| compound | space group | system | theory | remark | result | experiment |
|---|---|---|---|---|---|---|
| ordered Zn₀.₅Hg₀.₅HfO₃ | R3̄ | periodic 2/2 multilayer | GGA-PBEsol | - | ρ 9.729 g/cm^3; avg. NN distance rNN 2.041 Å; lattice constant a 5.431 Å; unit cell dimension c 28.82 Å; mean bond length at the Hg site for 3-fold coordination 2.187 Å; mean bond length at the Zn site for 3-fold coordination 1.960 Å | - |
| CrMoNi₆ | P2₁/m | periodic 2/2 multilayer | GGA-PBE | not the ground state | ρ 9.034 g/cm^3; avg. NN distance rNN 2.479 Å; lattice constant a 4.408 Å; unit cell dimension b 4.164 Å; unit cell dimension c 10.02 Å; lattice parameter β (conventional cell) 90.08 degrees | - |
| Cd4Zn2Se3S3 | Pm | 1 + 1 superlattice | GGA-PBEsol | - | ρ 5.159 g/cm^3; avg. NN distance rNN 2.465 Å; lattice constant a 7.088 Å; unit cell dimension b 4.096 Å; unit cell dimension c 10.13 Å; lattice parameter β (conventional cell) 90.01 degrees | - |
| BaP₂ | P6/mmm | - | GGA-PBE | - | ρ 4.474 g/cm^3; avg. NN distance rNN 2.784 Å; lattice constant a 4.294 Å; unit cell dimension c 4.631 Å; mean bond length at the P site for 3-fold coordination 2.479 Å | - |
| CuAgGa2O4 | P3m1 | 1 + 1 superlattice | LDA | - | ρ 6.434 g/cm^3; avg. NN distance rNN 1.898 Å; lattice constant a 3.119 Å; unit cell dimension c 11.48 Å; mean bond length at the Ag site for 4-fold coordination 2.273 Å; mean bond length at the Cu site for 4-fold coordination 1.993 Å | - |
| ordered HfMo₀.₅W₀.₅N₂ | P6̄m2 | periodic 2/2 multilayer | GGA-PBE | - | ρ 13.19 g/cm^3; avg. NN distance rNN 2.194 Å; lattice constant a 2.985 Å; unit cell dimension c 22.61 Å; mean bond length at the Mo site for 6-fold coordination 2.173 Å; mean bond length at the W site for 6-fold coordination 2.159 Å | - |
| PtPdTe2SeS | Pm | 2 + 2 superlattice | PBE+D3(BJ) | - | ρ 8.917 g/cm^3; avg. NN distance rNN 2.558 Å; lattice constant a 4.790 Å; unit cell dimension b 3.871 Å; unit cell dimension c 13.41 Å; lattice parameter β (conventional cell) 90.18 degrees | - |
| LaPtSi | I4₁md | - | r²SCAN | - | ρ 9.021 g/cm^3; avg. NN distance rNN 2.693 Å; lattice constant a 4.278 Å; unit cell dimension c 14.57 Å; mean bond length at the Si site for 3-fold coordination 2.449 Å | a = 4.247, c = 14.521 Å (powder XRD) |